DFT results

We ran PBEsol on Hf2ZrTiS8 (Pmm2) (at 4.5 GPa) and found that its volume is 18 Å³/atom.
When monoclinic YLaAl2O6 (P21/c) (cell parameters taken from YLuAl2O6) is calculated with r2SCAN, the calculated smallest direct gap is 4.202 eV.
When hexagonal ordered W0.25Mo0.75S2 (P-6m2) (+1.5% uniaxial deformation along [11-20]) is calculated with PBE+D3(BJ), the lattice constant a is 3.153 Å, the lattice constant c is 24.12 Å, the density is 5.769 g/cm³, the mean distance to the nearest neighbour is 2.397 Å, the shortest distance from W to its first shell of neighbours is 2.402 Å and the longest distance from W to its first shell of neighbours is 2.414 Å.
We ran HSE06@PBE on hexagonal barium chloride and found that its calculated band gap is 5.8 eV.
We ran PW91 on trigonal InGa2YN4 (P3m1) and found that its hole mass (harmonic mean over directions) is 0.661 m_e.
When orthorhombic ordered WS0.5Se1.5 (Pmn21) (-1.5% (001) biaxial strain) is calculated with PBE+D3(BJ) (remark: without LO-TO splitting), the top optical phonon is 398 cm-1.
We ran PET-OMAD-S (machine-learned potential) on trigonal InGa3N3As (P3m1) and found that its bulk modulus is 118 GPa.
As measured, unstrained AlSb (F-43m) has a volume of 28.86 Å³/atom (diffraction). When wurtzite aluminum antimonide (-0.75% (0001) biaxial strain) is calculated with PBEsol, the volume is 29 Å³/atom.
We ran PBEsol on HfZr2Ti2N5 (R3m) and found that its lattice constant a is 3.123 Å, its lattice constant c is 38.13 Å, its density is 8.144 g/cm³, its mean distance to the nearest neighbour is 2.192 Å, its shortest distance from Ti to its first shell of neighbours is 2.135 Å and its longest distance from Ti to its first shell of neighbours is 2.179 Å.
When hexagonal YNb3C3 (P-6m2) ((0001) in-plane biaxial strain of +3%, no out-of-plane cell relaxation) is calculated with PET-OMAD-S (machine-learned potential) (remark: doubtful: it relaxed to a cell whose proportions differ from the given one's by over 8%), the energy relative to the unstrained cell is 31.82 meV/atom and the mean in-plane stress, positive in tension is 10.17 GPa.
Measurements on MgB2 (P6/mmm) find a Poisson's ratio of 0.183 (ceramic, resonant ultrasound spectroscopy). We ran PBE on AlB2-type magnesium diboride and found that its elastic constant C13 is 39.35 GPa, its elastic constant C33 is 257.1 GPa, its elastic constant C44 is 68.15 GPa, its Poisson's ratio (Hill average) is 0.188, its longitudinal speed of sound in a polycrystal is 10.71 km/s and its transverse speed of sound in a polycrystal is 6.641 km/s.
When monoclinic HfTi2NiSi4 (Pm) is calculated with PBEsol, the volume is 14 Å³/atom.
When Pb2AlNbO6 (P4/mmm) (+2% biaxial strain in the (001) plane, other dimensions held) is calculated with PBE, the mean distance to the nearest neighbour is 2.129 Å, the shortest distance from Al to its first shell of neighbours is 1.952 Å and the longest distance from Al to its first shell of neighbours is 2.032 Å.
We ran LDA on trigonal Ge3S4Se2 (P-3m1) and found that its calculated band gap is 0.0 eV.
We ran PET-OMat-S (machine-learned potential) on trigonal EuGeN2 (P3m1) (+2% (0001) biaxial strain) and found that its volume is 17 Å³/atom.
When tetragonal Cu3Se2 (P-421m) (+2% (001) biaxial strain) is calculated with r2SCAN, the strain normal to the (001) plane is -2.398 %.
We ran PET-MAD-S 1.6 (machine-learned potential) on rhombohedral AlB4P5 (R3m) (remark: without LO-TO splitting) and found that its top optical phonon is 785 cm-1.
We ran PBE+D3(BJ) on monoclinic WMoS2Te2 (Pm) and found that its density of states within about 0.4 eV of the Fermi level is 0.313 states/eV per atom.
We ran LDA on monoclinic Sn2HfGeSi2N8 (Pm) ((001) in-plane biaxial strain of +1.6%, no out-of-plane cell relaxation) and found that its energy relative to the unstrained cell is 6.741 meV/atom and its mean in-plane stress, positive in tension is 4.983 GPa.
We ran PBEsol on a two-dimensional crystal of scandium chloride and found that its lattice constant a is 6.355 Å, its mean distance to the nearest neighbour is 2.477 Å and its height between the outermost atoms is 2.837 Å.
When rhombohedral V2WNb2C5 (R-3m) is calculated with PBE, the volume is 10 Å³/atom.
We ran RPBE on NbO2 (I41/amd) (-1.5% biaxial strain in the (001) plane, other dimensions held) and found that its density of states within about 0.2 eV of the Fermi level is 0.238 states/eV per atom, its energy relative to the unstrained cell is 11.06 meV/atom and its mean in-plane stress, positive in tension is -10.65 GPa.
We ran r2SCAN on cubic MoCoNi2 (F-43m) and found that its calculated band gap is 0.0 eV.
When α-sodium hydroxide (Cmcm) is calculated with HSE06@PBE, the calculated band gap is 4.6 eV.
When orthorhombic BaAg2ZrTe4 (Cmm2) (+1% axial strain along [010] at fixed cross-section) is calculated with AM05, the hole mass (harmonic mean over directions) is 0.586 m_e.
When rhombohedral ordered In0.8Al0.2P (R3m) (-1.2% (10-10) biaxial strain) is calculated with PET-OMat-S (machine-learned potential), the volume is 25 Å³/atom.
We ran PBE on monoclinic Y6AlN7 (C2/m) (remark: doubtful) and found that its mean electronic relative permittivity is 10.69 and its long-wavelength refractive index (mean over directions) is 3.270.
We ran PBEsol on a sheet of Zr2S3Se and found that its electron affinity is 5.3 eV.
We ran LDA on GeSi2N4 (Pm) (-1% uniaxial strain along [010]) and found that its calculated smallest direct gap is 3.925 eV.
When sinoite (disilicon dinitride oxide) (-1.2% (001) biaxial strain) is calculated with PBEsol, the energy relative to the unstrained cell is 3.647 meV/atom and the mean in-plane stress, positive in tension is -3.660 GPa.
When rorisite (CaFCl) (P4/nmm) (under 2.5 GPa) is calculated with LDA, the calculated smallest direct gap is 5.307 eV.
We ran PBEsol on a two-dimensional crystal of SnPtSe4 (-1.2% in-plane biaxial strain) and found that its mean distance to the nearest neighbour is 2.531 Å, its height between the outermost atoms is 3.040 Å, its shortest distance from Pt to its first shell of neighbours is 2.502 Å and its longest distance from Pt to its first shell of neighbours is 2.506 Å.